Simulation summary

Calculations on CdMgGe2As4 (#82) with DD-r2SCANH with spin-orbit coupling yield a DD-r²SCANH E_g(min. direct) − E_g(fundamental) of 0.00 eV.
Calculations on NiMgY (#63) with r²SCAN yield a shear modulus of 29 GPa and an elastic modulus (E) of 75 GPa.
With r²SCAN, we obtain for FeMn4Ge (#8) a V/N of 13 Å³ per atom.
With a hybrid's calculation of manganese's light (HSE06 ΔSCF on r2SCAN+U's structure, scaled to measurement), we obtain for larsenite (ZnPbSiO4) a Mn²⁺ emission energy of 1.651 eV.
Calculations on Zr3TlC2 (P63/mmc) with r²SCAN yield a shear modulus of 97 GPa and an elastic modulus (E) of 239 GPa.
With RPA, on RPBE's structures, we obtain for the (001) facet of Ta5C4 (#87) (sites: 1) a fluorine adsorption energy in the random phase approximation of -1.47 eV.
With r²SCAN, we obtain for Zn3La4O9 (#15) (element: O) a formation energy of a surface O vacancy of 3.06 eV.
Calculations on Mo at infinite dilution in orthorhombic PdGe with r²SCAN yield a solution energy of Mo of 0.33 eV, an E_sol(Mo) at the solubility limit of 0.65 eV and a Mo impurity relaxation volume Ω_rel of 0.2 Å^3.
Calculations on Al3InSr2 (#8) with r²SCAN yield a shear modulus of 34 GPa and an elastic modulus (E) of 81 GPa.
With the study of doping limits (r2SCAN, against HSE06's band edges), we obtain for hafnon (HfSiO4) an n-type doping limit below the conduction band minimum of 0.98 eV and a p-type doping limit above the VBM of 0.90 eV.
Calculations on interstitial H in InSnTe2 (R-3m) with r²SCAN (remark: sensitive to the k-mesh) yield an E_bind (single H interstitial) of -0.82 eV.
With r²SCAN, we obtain for the (21-31) facet of ZrAg2TeO6 (#148) a surface formation energy of 1.1 J m⁻².
Calculations on K2Mg3SiP4 (Ccce) (no spin) with HSE yield a computed energy gap of 2.4 eV.
Calculations on Mo2SeS3 (P-6m2) with r2SCAN+rVV10 yield a magnetic moment of 0.0 μB per atom.
Calculations on Pd at infinite dilution in PdTa11Si24 (#5) with r²SCAN (remark: with the Pd on Si) yield a solution energy E_sol of the solute of 0.57 eV, a dopant solution energy at the solubility limit of 1.48 eV, a dopant relaxation volume of 5.3 Å^3 and a solute-vacancy binding energy of -0.04 eV.
Calculations on the (001) facet of Tl3Ho5 (#140) with r²SCAN yield a surface formation energy of 1.1 J m⁻².